First-principles data

r²SCAN+D3(BJ) predicts that Ga3As2Sb (100) (space group I-4m2) (4.1 Å film) has a calculated band gap of 1.19 eV. HSE06@PBE gives a slab cut parallel to the (11-20) plane of potassium yttrium tetrafluoride (KYF4) (about 8 Å thick (on the ordered crystal's own axes), with Na for the outermost K) a calculated smallest direct gap of 8.590 eV. DFT (r2SCAN) gives NbSiAs (space group P4/nmm) a lattice constant a of 3.504 Å and a lattice constant c of 7.919 Å. Experiment gives it a = 3.491, c = 7.899 Å. optB88-vdW gives a free-standing 2D crystal of ordered In0.5Ga0.5S (space group P63mc) (1 layer) (remark: doubtful) an electron affinity of 4.51 eV. HSE06@PBE predicts that the V_O⁰ defect in PbSb2O6-type strontium metaantimonate (27-atom cell) has a calculated widest gap near the Fermi level of 2.603 eV and a calculated gap between filled and empty levels of 2.603 eV. In the lab, undoped SrSb2O6 (P-31m) shows a band gap of 5.0 eV (powder, optical). DFT (PBEsol) gives HfTaN2 (11-20) (space group P-6m2) (7.5 Å film) a mean distance to the nearest neighbour of 2.108 Å, a distance between the film's outermost nuclei of 6.032 Å and a shortest distance between two atoms of 2.008 Å. WC gives ordered Co2Hf0.5Zr0.5Si2 (010) (space group C2/m) (7.4 Å film) a density of states within about 0.2 eV of the Fermi level of 1.033 states/eV per atom. MACE-MPA-0 (machine-learned potential) gives GeCu2O4 (space group I-42m) a bulk modulus of 86 GPa. DFT (PBE) predicts that CoNiSi4 (11-20) (space group R-3m) (5.7 Å film) has a mean distance to the nearest neighbour of 2.313 Å, a distance between the film's outermost nuclei of 3.876 Å and a shortest distance between two atoms of 2.296 Å. DFT (LDA) predicts that TaMn2Al (110) (space group Fm-3m) (8.4 Å film) (remark: doubtful: it includes the strain energy of another functional's geometry) has a surface energy of 2.93 J/m2. HSE06@PBE predicts that the (11-20) surface of InGaN2 (space group P3m1) (8.4 Å film) has a calculated smallest direct gap of 1.706 eV. In experiments on In0.5Ga0.5N (alloy, wurtzite, P63mc), the band gap is 1.75 eV (film, 295 K, optical absorption). DFT (r2SCAN) predicts that ScBi2AlO6 (space group R3) has a hole mass (harmonic mean over directions) of 1.637 m_e.